Simulation summary

| crystal | symmetry | theory | magnetic moment [Bohr magnetons per atom] | experiment |
|---|---|---|---|---|
| Ba$_{4}$Y$_{2}$Cu$_{6}$O$_{13}$ | Fmmm, No. 69 | DFT (r2SCAN) | 0.00 | - |
| V$_{4}$WIr$_{5}$ | P4/mmm, No. 123 | DFT (r2SCAN) | 0.16 | - |
| V$_{2}$Ni$_{3}$Pd$_{2}$ | C2/m, No. 12 | DFT (r2SCAN) | 0.00 | - |
| ScFeGe | I4/mmm, No. 139 | DFT (r2SCAN) | 0.00 | - |
| Ba2CuTeO6 | P-1 | DFT (r2SCAN) | 0.00 | - |
| La$_{4}$Ga$_{2}$P | C2/m, No. 12 | DFT (r2SCAN) | 0.21 | - |
| MgV$_{2}$Co$_{3}$Sb$_{3}$ | Cc, No. 9 | DFT (r2SCAN) | 0.00 | - |
| Sc$_{6}$CuAl$_{3}$ | P2$_{1}$/m, No. 11 | DFT (r2SCAN) | 0.11 | - |
| Na3TcF8 | Pm-3m | DFT (r2SCAN) | 0.00 | - |
| ScNi$_{4}$Ag | F$\bar{4}$3m, No. 216 | DFT (r2SCAN) | 0.21 | - |
| TiV3Se8 | R-3m | r2SCAN+rVV10 | 0.29 | - |
| CrSb$_{2}$ | Pnnm, No. 58 | DFT (r2SCAN) | 0.00 | CrSb2 (I4/mcm): saturation moment per atom 0.4 μB (saturation moment) |
| Mg$_{4}$MnPd$_{15}$ | P4/mmm, No. 123 | DFT (r2SCAN) | 0.00 | - |
| Sc$_{2}$TaFe | Imm2, No. 44 | DFT (r2SCAN) | 0.00 | - |
| MoNi$_{14}$Pt | Amm2, No. 38 | DFT (r2SCAN) | 0.54 | - |
| Mn$_{2}$Pd$_{2}$Au$_{5}$ | Cc, No. 9 | DFT (r2SCAN) | 0.00 | - |
| BaLaMnNbO$_{6}$ | P1, No. 1 | r2SCAN+U | 0.00 | - |
| Rb$_{4}$LiMn$_{3}$F$_{12}$ | Im$\bar{3}$m, No. 229 | r2SCAN+U | 0.00 | - |
| UIrGe | Pnma, No. 62 | DFT (r2SCAN) | 0.00 | - |
| HfCoIrIn | F$\bar{4}$3m, No. 216 | DFT (r2SCAN) | 0.00 | - |
| MgCrPuO6 | No. 14 | DFT (r2SCAN) | 0.00 | - |
| Fe$_{2}$NiPt$_{8}$ | C2/m, No. 12 | DFT (r2SCAN) | 0.93 | - |
| ScTi$_{5}$Rh$_{6}$ | Cmmm, No. 65 | DFT (r2SCAN) | 0.00 | - |
| KPtF$_{6}$ | R$\bar{3}$m, No. 166 | DFT (r2SCAN) | 0.12 | - |